First-principles data

monoclinic CoPtNi₂Si₄ [Pm, #6] was studied in BLYP, where its volume equals 13.7 Å^3/atom.

tetragonal Pb₂HfNbO₆ [P4/mmm, #123] (-1% axial strain in the [100] direction) was studied in PBE, where its volume equals 14.0 Å^3/atom.

InB3N4 [P-43m] was studied in MACE-MPA-0 (machine-learned potential), where its volume equals 8.1 Å^3/atom.

trigonal ordered In₀.₅Al₀.₅N [P3m1, #156] (under 1.5 GPa pressure) was studied in PBE, where its volume equals 13.1 Å^3/atom.

ZnGaAlO4 [Imma] (+1.5% biaxial strain in the (100) plane) was studied in LDA, where its volume equals 9.9 Å^3/atom.

rhombohedral Pr₂Mn₁₅Ga₂ [R3̄m, #166] was studied in PBE, where its volume equals 14.0 Å^3/atom.

Within PET-MAD-S 1.6 (machine-learned potential), CaMgS2 [P4/mmm] is found to have a volume of 20.6 Å^3/atom.

wurtzite boron phosphide [P6₃mc, #186] was studied in PET-OMat-S (machine-learned potential), where its volume equals 11.8 Å^3/atom. In experiments on BP (F-43m), the volume is 11.77 Å³/atom (diffraction).

Within PBEsol, CrMoN2 [Pmm2] is found to have a volume of 8.9 Å^3/atom.

Within PBE, rhombohedral ordered Ga₀.₅Al₀.₅ [R3̄m, #166] (under biaxial strain of -3% in the (101̄0) plane) is found to have a volume of 17.4 Å^3/atom.

tetragonal IrRh [P4/mmm, #123] was studied in r2SCAN, where its volume equals 14.0 Å^3/atom.

monoclinic InGa₅N₆ [Cm, #8] was studied in MACE-MPA-0 (machine-learned potential), where its volume equals 12.3 Å^3/atom.

Within r2SCAN, tetragonal KCdSb [P4/nmm, #129] (under biaxial strain of -1% in the (001) plane) is found to have a volume of 31.8 Å^3/atom.

Within PBEsol, tetragonal Ba₃ZrTi₂O₉ [P4/mmm, #123] (under biaxial strain of -1.2% in the (001) plane) is found to have a volume of 13.1 Å^3/atom.

Within rev-vdW-DF2, trigonal HfTe₂ (hafnium ditelluride) [P3̄m1, #164] (-1.2% axial strain in the [0001] direction) is found to have a volume of 30.4 Å^3/atom.

Within r2SCAN+D3(BJ), hexagonal ordered Mg₀.₅Zn₀.₅O [P6̄m2, #187] (under biaxial strain of -0.75% in the (101̄0) plane) is found to have a volume of 11.0 Å^3/atom.

Within PBEsol, W2Si3C5 [I-4m2] (-1% biaxial strain in the (001) plane) is found to have a volume of 11.2 Å^3/atom.

Within MACE-MPA-0 (machine-learned potential), orthorhombic ZrVN [Pmn2₁, #31] is found to have a volume of 13.2 Å^3/atom.

monoclinic PtNi₂ [C2/m, #12] was studied in PBE, where its volume equals 12.7 Å^3/atom.

Within PET-OMat-S (machine-learned potential), monoclinic Al₆N₅As [Cm, #8] is found to have a volume of 12.3 Å^3/atom.

Within r2SCAN, rock-salt hafnium nitride (under 20 GPa pressure) is found to have a volume of 10.8 Å^3/atom. Measurements on HfN (Fm-3m) at ambient pressure find a volume of 11.53 Å³/atom (diffraction).

Within LDA, rhombohedral Li₂TaSbO₆ [R3, #146] is found to have a volume of 10.2 Å^3/atom.

monoclinic PtNiSi₂ [P2₁, #4] (under biaxial strain of +3% in the (001) plane) was studied in TPSS, where its volume equals 13.7 Å^3/atom.

Cu3Au-type PdCu₃ was studied in PET-OMAD-S (machine-learned potential), where its volume equals 12.2 Å^3/atom. Measurements on it find a volume of 12.56 Å³/atom (diffraction).

tetragonal LaInBi [I4₁md, #109] was studied in revPBE, where its volume equals 34.5 Å^3/atom.

Within PBE, hexagonal Ba₃BPO₇ [P6₃mc, #186] is found to have a volume of 16.7 Å^3/atom.

monoclinic InSe [C2/m] was studied in PBE+D3(BJ), where its volume equals 25.9 Å^3/atom.

LiVSe2 [R-3m] (at 6 GPa) was studied in PET-OMat-S (machine-learned potential), where its volume equals 16.8 Å^3/atom.

B2 AuMg (+1.2% axial strain in the [001] direction) was studied in EAM (force field), where its volume equals 19.1 Å^3/atom. As measured, unstrained AuMg (Pm-3m) has a volume of 17.31 Å³/atom (diffraction).

rhombohedral KNbO3 [R3m] was studied in CHGNet 0.3.0 (machine-learned potential), where its volume equals 13.7 Å^3/atom. In the lab, KNbO3 (P4mm) shows a volume of 12.98 Å³/atom (diffraction).

monoclinic SnReS₄ [P2/m, #10] (under 6 GPa pressure) was studied in r2SCAN+rVV10, where its volume equals 18.2 Å^3/atom.

orthorhombic ordered PbZr₀.₅Hf₀.₅O₃ [Pmm2, #25] (+1.6% axial strain in the [001] direction) was studied in PBE, where its volume equals 14.8 Å^3/atom.